First-principles data

monoclinic Sr2CaWO6 by r2SCAN meta-GGA => formation enthalpy -3.06 eV atom⁻¹
chalcopyrite ZnGeP2 [I-42d] by r2SCAN+rVV10 => formation enthalpy -0.28 eV atom⁻¹; vs measured: formation enthalpy -96.7 kJ/mol
Nb2C [P-3m1] by r2SCAN meta-GGA => formation enthalpy -0.58 eV atom⁻¹; vs measured: Nb2C (Co2N type): formation enthalpy -44.5 kcal/mol (298 K)
Cu3Cr4Te8 [Imm2] by r2SCAN meta-GGA => formation enthalpy -0.37 eV atom⁻¹
Y3Co2B2N3 [I4/mmm] by r2SCAN meta-GGA => formation enthalpy -1.31 eV atom⁻¹
Ni2In3 [P-3m1] by r2SCAN meta-GGA => formation enthalpy -0.22 eV atom⁻¹; vs measured: formation enthalpy -104 kJ/mol (at 298 K)
NbVGeC [P-3m1] by r2SCAN meta-GGA => formation enthalpy -0.53 eV atom⁻¹
Y5ZnS4 [I4/m] by r2SCAN meta-GGA => formation enthalpy -1.91 eV atom⁻¹
Sc4Zn [I4/mmm] by DFT (PBEsol) => formation enthalpy -0.12 eV atom⁻¹
TiCr2AlC2 [P63/mmc] by r2SCAN meta-GGA => formation enthalpy -0.43 eV atom⁻¹
La2MgNiO6 [R-3] by r2SCAN+U+rVV10 => formation enthalpy -2.84 eV atom⁻¹
Cu2HgSnSe3S [Cm] by r2SCAN+rVV10 => formation enthalpy -0.34 eV atom⁻¹
KVO2(SO4) [P212121] by r2SCAN+U => formation enthalpy -2.07 eV atom⁻¹
La10Sn4O3 [I4/mmm] by DFT (PBEsol) => formation enthalpy -1.49 eV atom⁻¹
Sr3Nd2Sn4 [P21/c] by r2SCAN meta-GGA => formation enthalpy -0.77 eV atom⁻¹
Sr5TaN5 [Pbcm] by r2SCAN meta-GGA => formation enthalpy -1.13 eV atom⁻¹
Sc4S3 [Cmmm] by r2SCAN meta-GGA => formation enthalpy -1.81 eV atom⁻¹
Zn2GeSiP4 [I-4] by r2SCAN meta-GGA => formation enthalpy -0.35 eV atom⁻¹
Cu2CoTeO6 [I212121] by r2SCAN+U => formation enthalpy -1.07 eV atom⁻¹
Sc5Ge2Te2 [Cmce] by DFT (PBEsol) => formation enthalpy -1.06 eV atom⁻¹
Sn4S5 [I4/m] by r2SCAN+rVV10 => formation enthalpy -0.42 eV atom⁻¹
NdCu4Be [P-6m2] by r2SCAN meta-GGA => formation enthalpy -0.12 eV atom⁻¹
ZrTiIr [I4mm] by r2SCAN meta-GGA => formation enthalpy -0.67 eV atom⁻¹
ErNi3Al9 [R32] by r2SCAN meta-GGA => formation enthalpy -0.56 eV atom⁻¹
ZnAl2 [P-3m1] by r2SCAN meta-GGA => formation enthalpy 0.02 eV atom⁻¹
Fe3Zn10 [Fmm2] by r2SCAN meta-GGA => formation enthalpy -0.02 eV atom⁻¹
MgBe2Se3 [Cc] by r2SCAN+rVV10 => formation enthalpy -1.07 eV atom⁻¹
Ba2YBiO6 [R-3] by r2SCAN meta-GGA => formation enthalpy -2.67 eV atom⁻¹
La2RuRh4B4 [Fmmm] by r2SCAN meta-GGA => formation enthalpy -0.74 eV atom⁻¹
Ta5N6 [P63/mcm] by r2SCAN meta-GGA => formation enthalpy -1.31 eV atom⁻¹
BaAu4Al4 [I4/m] by r2SCAN meta-GGA => formation enthalpy -0.64 eV atom⁻¹
Y4Ga3Ge [Pmm2] by r2SCAN meta-GGA => formation enthalpy -0.84 eV atom⁻¹